1. SnCd4SeTe4 (space group R3m, no. 160): DFT-PBEsol mean electron effective mass 0.28 electron masses
2. Cu2PbS2Se (space group Imm2, no. 44): PET-MAD-S 1.6 (machine-learned potential) lowest optical phonon at the zone centre (negative if imaginary) 47.69 cm⁻¹
3. MgAg2SiSe4 (space group Pmn2_1, no. 31): DFT-PBEsol (remark: doubtful) mean electronic relative permittivity 7.326, long-wavelength refractive index (mean over directions) 2.707
4. BeLi2Cl4 (space group I-42m, no. 121): DFT-r2SCAN (remark: without LO-TO splitting) highest zone-center phonon frequency 544 cm⁻¹
5. WHfS3Se (space group P3m1, no. 156): rVV10 calculated band gap 0.00 eV
6. Ir5Co (space group P4/mmm): PBEsol+SOC density of states within about 0.4 eV of the Fermi level 1.092 states/eV per atom, largest spin moment on one atom 1.277 μB, largest orbital moment on one atom, in size 0.071 μB
7. lithium tantalate (LiTaO3) (space group C2/m, no. 12): DFT-r2SCAN lowest optical phonon at the zone centre (negative if imaginary) -33.39 cm⁻¹, mean electronic relative permittivity 3.840, long-wavelength refractive index (mean over directions) 1.960 [lab value: LiTaO3 (R3c): electronic permittivity = 4.497 (single crystal, in the basal plane, 300 K, polarized infrared reflectivity); LiTaO3 (trigonal, R3c): refractive index = 2.176 (at 633 nm)]
8. AuPdIn2 (space group Pm): N12 volume 19.2 Å³ per atom
9. CdHe2TiF6 (space group Fm-3m): DFT-HSE06 lowest optical phonon at the zone centre (negative if imaginary) 51.56 cm⁻¹
10. ZrOsSi (space group P-62m, no. 189): SevenNet-l3i5 (machine-learned potential) formation energy -0.84 eV per atom
11. Ag2Hg2P2Se7S (space group P1): DFT-PBEsol mean electron effective mass 0.12 electron masses
12. ordered Sr0.5Ca1.5Pb3Ga (space group R3m, no. 160): DFT-PBEsol lowest optical phonon at the zone centre (negative if imaginary) -27.48 cm⁻¹
13. Lu4C2SSe (space group P-6m2): HSE12 (remark: doubtful) calculated smallest direct gap 1.366 eV
14. Ca2LaBiO6 (space group R-3, no. 148): HISS lowest optical phonon at the zone centre (negative if imaginary) 131.4 cm⁻¹
15. SbN2F5 (space group Immm): DSH+SOC calculated smallest direct gap 11.23 eV
16. ordered Mg0.5Cd0.25Hg0.25S0.5Se0.5 (space group Pmm2, no. 25): DFT-HSE06 calculated band gap 2.02 eV
17. Mo2SiP (space group Pmn2_1, no. 31): r2SCAN+SOC formation energy -0.43 eV per atom
18. gallium(II) selenide (GaSe) (space group Pnnm, no. 58): DFT-HSE06 calculated band gap 1.88 eV [lab value: GaSe (phase not stated): band gap = 2.0 eV (approximate value)]
19. HfPtPd2 (space group I4/mmm, no. 139): DFT (LDA) density of states within about 0.2 eV of the Fermi level 0.418 states/eV per atom, mean Fermi velocity 4.407 10⁵ m/s
20. scheelite-type LuVO4 (space group I41/a), -2.4% biaxial strain in the (110) plane: DFT-r2SCAN static dielectric constant 16.4
21. SnWS2Se2 (space group Cm, no. 8): rVV10 density of states within about 0.2 eV of the Fermi level 0.406 states/eV per atom
22. YZrIr2Al (space group I-4m2): BEEF-vdW formation energy -0.83 eV per atom
23. Ti2Sn (space group P6_3/mmc, no. 194), (0001) plane strained biaxially by +1.5%: DFT (LDA) volume 17.5 Å³ per atom [lab value: unstrained Ti2Sn (P63/mmc): volume = 17.81 Å³/atom (diffraction)]
24. CuPN2 (space group I-42d, no. 122), (110) plane strained biaxially by -1.6%: DFT-r2SCAN strain normal to the (110) plane 1.343 %